First-principles data

- Sr2Ge3Se8 in C2/m: DFT-HSE06 ΔEf -0.68 eV atom⁻¹
- InB3N2P2 in Pmm2, +3% biaxial strain parallel to (010): mBJ lowest photon energy hν with α ≥ 10 μm⁻¹ 1.246 eV, reflectance (589 nm) 31.91 %, n at 589 nm 2.955, k (589 nm) 1.310, n at 193 nm 2.007, k (193 nm) 0.809
- Ru7Ge3Si in P-6m2: OFR2 magnetic moment per atom 0.20 Bohr magnetons per atom
- MgHgZn4Te6 in P3m1: GLLB-SC electron band mass 0.09 m₀
- C16H28CuN2O2 in C2/c, -1.5% biaxial strain parallel to (100): Hartree-Fock maximum local spin moment 0.931 μB
- Mo3Al4 in I4/mmm, keeping the Fe3Al4 lattice: DFT (LDA) electronic density of states near the Fermi level (within about 0.2 eV) 0.644 states/eV per atom
- ThTlCuSe3 in Cmcm: MACE-MPA-0 (machine-learned potential) V/N 28.5 Å3/atom; vs experiment: volume 26.79 Å³/atom (100 K, diffraction)
- InGa6As7 in R3m: PET-OMat-S (machine-learned potential) elastic constant C44 30.83 GPa, ν (Hill average) 0.246, hardness (Vickers, empirical estimate) 5.201 GPa, vL (polycrystal) 4.485 km s⁻¹, transverse sound velocity vt of the polycrystalline aggregate 2.601 km s⁻¹, Debye temperature from elastic constants 295.3 K
- EuZnIn in Imm2: DFT-r2SCAN magnetic moment per atom 2.39 Bohr magnetons per atom; vs experiment: EuZnIn (alloy, Imma): saturation moment per atom 2.333 μB (in a saturating field, 5 K, magnetisation)
- ordered MgSb0.5As1.5 in Cmc21, under 1 GPa: DFT-HSE06 electron band mass 0.36 m₀
- Y2Mn2Ga2Si in C2/m: DFT-PBEsol (remark: without LO-TO splitting) top zone-centre optical mode 484 1/cm
- Zr27O49 in P3m1, +0.8% biaxial strain parallel to (11-20): DFT-r2SCAN energy relative to the unstrained structure 1.638 meV/atom, mean in-plane normal stress in the tension-positive convention 2.790 GPa
- Ti3MoCo2Cu2 in P4mm: DFT (LDA) electronic density of states near the Fermi level (within about 0.2 eV) 0.628 states/eV per atom
- PtB in I4/mmm: r²SCAN-L electronic density of states near the Fermi level (within about 0.2 eV) 0.102 states/eV per atom
- C8H2Cl4O4 in C2/m, under 4.5 GPa: BEEF-vdW V/N 12.7 Å3/atom
- Cu2Al3 in I4/mmm: r²SCAN+rVV10 electronic density of states near the Fermi level (within about 0.2 eV) 0.328 states/eV per atom
- ZrFe2Sn in Fm-3m: DFT-HSE06 calculated direct gap Eg,dir 1.726 eV
- VRu4Ge3 in I4/mmm: DFT (LDA) electronic density of states near the Fermi level (within about 0.2 eV) 0.511 states/eV per atom, DOS spin polarization near EF 68.75 %, maximum local spin moment 0.688 μB, MAE (positive for easy axis) -0.001 meV/atom, uniaxial magnetocrystalline anisotropy constant Ku (positive for easy axis) -0.010 MJ/m³, μ_orb of the most magnetic element 0.000 μB
- C6H17BiN2O5 in P-1: DFT-r2SCAN calculated band gap 1.68 eV
- Sc6Ru4FeCo in P4/mmm, uniaxial ε_[100] = +3%, ε⊥ = 0: DFT-HSE06 (remark: doubtful) energy relative to the unstrained structure 9.440 meV/atom, σ_uniaxial (tensile > 0) 5.985 GPa
- YCuSi in P4/nmm, under 1.5 GPa: optB88-vdW electronic density of states near the Fermi level (within about 0.2 eV) 0.357 states/eV per atom
- BeSnPSb in Cc, keeping the BeSnPAs lattice: DFT-HSE06 calculated direct gap Eg,dir 0.579 eV
- Rb2CoF6 in Fm-3m, uniaxial ε_[001] = -3.6%, ε⊥ = 0: r²SCAN+rVV10 calculated band gap 0.84 eV
- V5ReRu4 in P4/mmm: MACE-MPA-0 (machine-learned potential) V/N 13.7 Å3/atom